DFT results

DFT-r2SCAN run on Ba2Mg2CoF10 (space group C2/m) finished: largest atomic spin magnetic moment = 2.770 Bohr magnetons
HSE03 run on Li2CuClBr2 (space group P3m1, #156) finished: calculated E_g^dir = 3.821 eV
DFT-r2SCAN run on PbZrO3 (space group Cmcm), +1.6% uniaxial strain along [100] finished: lattice parameter a = 8.340 angstrom, unit-cell edge length b = 8.285 angstrom, lattice parameter c = 8.276 angstrom, calculated density = 8.047 g/cm³, mean nearest-neighbour (NN) spacing = 2.195 angstrom, min. Pb–1NN distance = 2.493 angstrom [lab value: unstrained PbZrO3 (Pbam): density 8.3 g/cm³]
DFT-PBEsol run on antifluorite sodium oxide, biaxial ε_∥ = +1.6%, (110) plane finished: average volume per atom = 14.4 Å^3/atom [lab value: unstrained Na2O (Fm-3m): volume 14.25 Å³/atom (diffraction)]
DFT-PBEsol run on MgCd5Te6 (space group P3m1, #156) finished: calculated density = 5.485 g/cm³, mean nearest-neighbour (NN) spacing = 2.806 angstrom, lattice parameter a = 4.583 angstrom, lattice parameter c = 22.50 angstrom, ⟨d⟩ from the Te site to its 4 NNs = 2.809 angstrom
DFT-r2SCAN run on ordered InP0.2As0.8 (space group I-4m2, #119), +3% strain along the [110] axis, no transverse cell relaxation (remark: doubtful: the gap is so narrow that the bands may be crossed or inverted) finished: calculated E_g^dir = 0.033 eV
DFT-PBE run on ZrO2 (zirconium dioxide) (space group P42/nmc, #137) finished: average volume per atom = 11.5 Å^3/atom [lab value: volume 11.13 Å³/atom (diffraction)]
DFT-r2SCAN run on TaNbCN (space group Pm), -1.5% uniaxial strain along [100] finished: lattice parameter a = 5.620 angstrom, unit-cell edge length b = 3.274 angstrom, lattice parameter c = 5.887 angstrom, calculated density = 9.194 g/cm³, mean nearest-neighbour (NN) spacing = 2.033 angstrom, min. N–1NN distance = 2.019 angstrom
DFT-PBEsol run on ordered GeTe0.5Se0.5 (space group R3m, #160) (remark: doubtful) finished: harmonic mean of the directional hole effective masses = 0.098 m_e
PBE+U run on Cu2Cr3SbO8 (space group R-3m) finished: average volume per atom = 11.5 Å^3/atom
PET-MAD-S 1.6 (machine-learned potential) run on Al5NP2As2 (space group R3m) finished: min. optical phonon freq. at Γ (imag. as negative) = 63.19 cm-1
DFT-r2SCAN run on K5AgTe3 (space group P-62m, #189) finished: min. optical phonon freq. at Γ (imag. as negative) = 17.42 cm-1